DFT results

compound, space group, case, theory, remark, result, measured
B4Sb3P, P-43m, -, PBE, -, wavenumber of the lowest-lying optical phonon at the Brillouin zone centre (negative if imaginary) 132.2 cm-1, -
ordered Sn0.75Ge0.25O2, C2/m, uniaxial strain ∥ [010]: -1.6%, rigid-ion Morse (force field), -, V/N 11 Å3/atom, -
TiVFe2, P4/mmm, -, PBE, -, net spin moment 0.2 μB per atom, -
hexagonal CuSe, -, -, SCAN, doubtful: it includes the strain energy of another functional's geometry, heat of formation -0.1 eV/atom, "formation enthalpy = -0.205 eV/atom (α, 298.15 K, direct synthesis calorimetry)"
ordered GeZr0.5Ti0.5O4, P2, -0.75% equibiaxial strain in (001), r2SCAN, -, E(ε) − E(0) 1.268 meV per atom; average of the two in-plane principal stresses (tension taken as positive) -2.148 GPa, -
SiO2, Pccn, +3% biaxial strain in the (100) plane, r2SCAN, -, maximum first-shell bond length around silicon 1.626 angstrom; out-of-plane strain ε⊥ for the (100) orientation -2.698 %, -
cubic LuH2, -, +0.75% equibiaxial strain in (110), PET-OMAD-S (machine-learned potential), without LO-TO splitting, highest-frequency Γ mode without LO–TO splitting 1218 cm-1, "unstrained LuH2 (Fm-3m): highest zone-centre phonon = 1200 cm⁻¹ (powder, Raman spectroscopy)"
sinoite (Si2N2O), -, "[001] axis strained by +2%, remaining dimensions unchanged", PBEsol, -, wavenumber of the lowest-lying optical phonon at the Brillouin zone centre (negative if imaginary) 161.5 cm-1; average high-frequency dielectric constant 3.387; isotropically averaged refractive index n(λ → ∞) 1.840, "unstrained Si2N2O (Cmc21): refractive index = 1.74 (at 589 nm, least principal value)"